DFT results

With PBEsol, we obtain for Ag3PdSc4 (P4/mmm, #123) an elastic constant C33 of 123.2 GPa, an elastic constant C44 of 46.13 GPa, a Poisson's ratio (Hill average) of 0.346, a longitudinal speed of sound in a polycrystal of 4.634 km/s, a transverse speed of sound in a polycrystal of 2.246 km/s and an elastic Debye temperature of 282.3 K.

With HSE06+D3, we obtain for CO2 (P42/mnm) an elastic constant C33 of 11.10 GPa, an elastic constant C44 of 6.40 GPa and a Poisson's ratio (Hill average) of 0.310. As measured, CO2 (Pa-3) has a Poisson's ratio of 0.26 (80 K).

Calculations on AsSn2Ti6 (P-62m, #189) with PBEsol yield an elastic constant C33 of 138.0 GPa, an elastic constant C44 of 73.05 GPa, a Poisson's ratio (Hill average) of 0.331, a longitudinal speed of sound in a polycrystal of 5.515 km/s, a transverse speed of sound in a polycrystal of 2.772 km/s and an elastic Debye temperature of 356.7 K.

Calculations on Al4Co2Pt (R-3m, #166) with PBEsol yield an elastic constant C33 of 278.3 GPa, an elastic constant C44 of 90.85 GPa, a Poisson's ratio (Hill average) of 0.253, a longitudinal speed of sound in a polycrystal of 6.248 km/s, a transverse speed of sound in a polycrystal of 3.592 km/s and an elastic Debye temperature of 500.4 K.

With LDA, we obtain for Si3Zr (Pm-3m, #221) an elastic constant C33 of 150.3 GPa, an elastic constant C44 of 62.51 GPa, a Poisson's ratio (Hill average) of 0.335, a longitudinal speed of sound in a polycrystal of 6.256 km/s, a transverse speed of sound in a polycrystal of 3.115 km/s and an elastic Debye temperature of 420.6 K.

With PBEsol, we obtain for Br6GeK2 (I4/m, #87) an elastic constant C33 of 21.78 GPa, an elastic constant C44 of 4.77 GPa, a Poisson's ratio (Hill average) of 0.337, a longitudinal speed of sound in a polycrystal of 2.305 km/s, a transverse speed of sound in a polycrystal of 1.142 km/s and an elastic Debye temperature of 122.7 K.

With optB88-vdW, we obtain for GaBP2 (P-4m2) (on the lattice of GaBAs2) an elastic constant C33 of 132.6 GPa, an elastic constant C44 of 63.39 GPa, a Poisson's ratio (Hill average) of 0.074, a longitudinal speed of sound in a polycrystal of 6.455 km/s, a transverse speed of sound in a polycrystal of 4.378 km/s and an elastic Debye temperature of 533.4 K.

With r2SCAN, we obtain for Al2GaSb3 (P3m1, #156) an elastic constant C33 of 120.4 GPa, an elastic constant C44 of 26.35 GPa, a Poisson's ratio (Hill average) of 0.252, a Vickers hardness (empirical estimate) of 4.922 GPa, a longitudinal speed of sound in a polycrystal of 4.617 km/s and a transverse speed of sound in a polycrystal of 2.657 km/s.

With PBEsol, we obtain for Al2CS (I-42d) an elastic constant C33 of 169.6 GPa, an elastic constant C44 of 94.20 GPa, a Poisson's ratio (Hill average) of 0.260, a longitudinal speed of sound in a polycrystal of 8.765 km/s, a transverse speed of sound in a polycrystal of 4.991 km/s and an elastic Debye temperature of 667.0 K.

Calculations on CInNi2Ru (P4/mmm, #123) with PBEsol yield an elastic constant C33 of 495.3 GPa, an elastic constant C44 of 77.66 GPa, a Poisson's ratio (Hill average) of 0.322, a longitudinal speed of sound in a polycrystal of 6.067 km/s, a transverse speed of sound in a polycrystal of 3.109 km/s and an elastic Debye temperature of 453.7 K.

Calculations on Ir4Pd3V (I4/mmm, #139) (lattice fixed to that of VIr4Ni3) with PBEsol yield an elastic constant C33 of 693.0 GPa, an elastic constant C44 of 296.1 GPa, a Poisson's ratio (Hill average) of 0.310, a longitudinal speed of sound in a polycrystal of 6.447 km/s, a transverse speed of sound in a polycrystal of 3.384 km/s and an elastic Debye temperature of 484.9 K.

Calculations on AgAlInLiS4 (I-4, #82) with HSE06 yield an elastic constant C33 of 67.31 GPa, an elastic constant C44 of 29.31 GPa, a Poisson's ratio (Hill average) of 0.320, a longitudinal speed of sound in a polycrystal of 4.656 km/s, a transverse speed of sound in a polycrystal of 2.394 km/s and an elastic Debye temperature of 284.4 K.

Calculations on HfN6Zr5 (P-62m, #189) (lattice fixed to that of HfZr5O6) with PBEsol yield an elastic constant C33 of 473.5 GPa, an elastic constant C44 of 128.5 GPa, a Poisson's ratio (Hill average) of 0.337, a longitudinal speed of sound in a polycrystal of 6.667 km/s, a transverse speed of sound in a polycrystal of 3.309 km/s and an elastic Debye temperature of 475.8 K.

With LDA, we obtain for La2Cr2CSi2 (I4/mmm) an elastic constant C33 of 64.87 GPa, an elastic constant C44 of 31.17 GPa, a Poisson's ratio (Hill average) of 0.189, a longitudinal speed of sound in a polycrystal of 4.728 km/s, a transverse speed of sound in a polycrystal of 2.929 km/s and an elastic Debye temperature of 372.1 K.

With r2SCAN, we obtain for Sc3RuGa2Zn3 (P-62m) an elastic constant C33 of 126.5 GPa, an elastic constant C44 of 53.60 GPa, a Poisson's ratio (Hill average) of 0.340, a longitudinal speed of sound in a polycrystal of 4.830 km/s, a transverse speed of sound in a polycrystal of 2.380 km/s and an elastic Debye temperature of 307.8 K.

Calculations on Al5NbRh (P4/mmm, #123) with SOGGA yield an elastic constant C33 of 254.0 GPa, an elastic constant C44 of 82.31 GPa, a Poisson's ratio (Hill average) of 0.274, a longitudinal speed of sound in a polycrystal of 6.883 km/s, a transverse speed of sound in a polycrystal of 3.841 km/s and an elastic Debye temperature of 506.4 K.

Calculations on Mg3Cu2In2 (R-3m) with HSE06 yield an elastic constant C33 of 83.29 GPa, an elastic constant C44 of 23.65 GPa, a Poisson's ratio (Hill average) of 0.321, a longitudinal speed of sound in a polycrystal of 4.044 km/s, a transverse speed of sound in a polycrystal of 2.079 km/s and an elastic Debye temperature of 257.9 K.

With PBEsol, we obtain for GeO4Ti (I-4, #82) (lattice fixed to that of SiGeO4) an elastic constant C33 of 28.24 GPa, an elastic constant C44 of 2.17 GPa, a Poisson's ratio (Hill average) of 0.398, a longitudinal speed of sound in a polycrystal of 2.982 km/s, a transverse speed of sound in a polycrystal of 1.227 km/s and an elastic Debye temperature of 166.2 K.

Calculations on Cs2IN3 (P4/mbm, #127) with r2SCAN yield an elastic constant C33 of 23.62 GPa, an elastic constant C44 of 8.39 GPa, a Poisson's ratio (Hill average) of 0.267, a longitudinal speed of sound in a polycrystal of 2.570 km/s, a transverse speed of sound in a polycrystal of 1.450 km/s and an elastic Debye temperature of 153.6 K.

Calculations on Au3Pt2 (I4/mmm, #139) with PBEsol yield an elastic constant C33 of 246.2 GPa, an elastic constant C44 of 54.17 GPa, a Poisson's ratio (Hill average) of 0.411, a longitudinal speed of sound in a polycrystal of 3.655 km/s, a transverse speed of sound in a polycrystal of 1.418 km/s and an elastic Debye temperature of 189.4 K.

With LDA, we obtain for Ga2Pt2Zn (P-3m1, #164) an elastic constant C33 of 295.9 GPa, an elastic constant C44 of 44.75 GPa, a Poisson's ratio (Hill average) of 0.362, a longitudinal speed of sound in a polycrystal of 4.316 km/s, a transverse speed of sound in a polycrystal of 2.008 km/s and an elastic Debye temperature of 269.1 K.

With PBEsol, we obtain for Sr4CaCd (P4/mmm) an elastic constant C33 of 17.87 GPa, an elastic constant C44 of 12.74 GPa, a Poisson's ratio (Hill average) of 0.285, a longitudinal speed of sound in a polycrystal of 2.895 km/s, a transverse speed of sound in a polycrystal of 1.588 km/s and an elastic Debye temperature of 150.3 K.

With HSE06, we obtain for lead molybdate (I41/amd, #141) an elastic constant C33 of 139.5 GPa, an elastic constant C44 of 16.11 GPa, a Poisson's ratio (Hill average) of 0.374, a longitudinal speed of sound in a polycrystal of 3.889 km/s, a transverse speed of sound in a polycrystal of 1.746 km/s and an elastic Debye temperature of 226.8 K. Experiment gives PbMoO4 (I41/a) a Poisson's ratio of 0.342 (298 K, Hill average from single-crystal elastic constants, ultrasonic pulse), a longitudinal speed of sound of 3.75 km/s, a transverse speed of sound of 1.899 km/s (298 K, Hill average from single-crystal elastic constants, ultrasonic pulse) and a Debye temperature of 190 K (from elastic constants).

With WC, we obtain for CrRbSe2 (R-3m, #166) an elastic constant C33 of 85.80 GPa, an elastic constant C44 of 29.94 GPa, a largest spin moment on one atom of 2.817 μB, a magnetocrystalline anisotropy (positive for an easy axis) of 0.011 meV/atom, a magnetocrystalline anisotropy per volume (positive for an easy axis) of 0.077 MJ/m³ and an orbital moment of the most magnetic element of -0.002 μB.

With PBEsol, we obtain for Sc2CuAgO4 (P-6m2) an elastic constant C33 of 372.0 GPa, an elastic constant C44 of 15.43 GPa and a Poisson's ratio (Hill average) of 0.363.

Calculations on Na5O4PTe (P4/nmm, #129) with BEEF-vdW yield an elastic constant C33 of 47.78 GPa, an elastic constant C44 of 25.20 GPa, a Poisson's ratio (Hill average) of 0.276, a longitudinal speed of sound in a polycrystal of 4.910 km/s, a transverse speed of sound in a polycrystal of 2.733 km/s and an elastic Debye temperature of 336.4 K.

With r²SCAN+rVV10, we obtain for beryllium selenide (P-3m1, #164) an elastic constant C33 of 33.73 GPa, an elastic constant C44 of 5.60 GPa and a Poisson's ratio (Hill average) of 0.258.

Calculations on Al2Ca2S5 (P-3m1, #164) with HSE06+D3 yield an elastic constant C33 of 38.56 GPa, an elastic constant C44 of 12.47 GPa and a Poisson's ratio (Hill average) of 0.261.

Calculations on NaBaVF6 (P312) with LDA yield an elastic constant C33 of 70.99 GPa, an elastic constant C44 of 36.93 GPa, a Poisson's ratio (Hill average) of 0.385, a longitudinal speed of sound in a polycrystal of 4.601 km/s, a transverse speed of sound in a polycrystal of 1.989 km/s and an elastic Debye temperature of 270.6 K.

Calculations on CdNi5P (P4/mmm, #123) with PBEsol yield an elastic constant C33 of 270.3 GPa, an elastic constant C44 of 73.89 GPa, a Poisson's ratio (Hill average) of 0.334, a longitudinal speed of sound in a polycrystal of 5.715 km/s, a transverse speed of sound in a polycrystal of 2.853 km/s and an elastic Debye temperature of 416.8 K.

With LDA, we obtain for BeMgO2 (I-42d) an elastic constant C33 of 164.6 GPa, an elastic constant C44 of 134.2 GPa, a Poisson's ratio (Hill average) of 0.314, a longitudinal speed of sound in a polycrystal of 9.218 km/s, a transverse speed of sound in a polycrystal of 4.803 km/s and an elastic Debye temperature of 776.9 K.

With r2SCAN, we obtain for ordered Hf1.5Zr0.5OTe (P3m1, #156) (lattice fixed to that of Hf3ZrC2Te2) an elastic constant C33 of 239.6 GPa, an elastic constant C44 of 36.96 GPa, a Poisson's ratio (Hill average) of 0.360, a longitudinal speed of sound in a polycrystal of 4.023 km/s, a transverse speed of sound in a polycrystal of 1.880 km/s and an elastic Debye temperature of 241.7 K.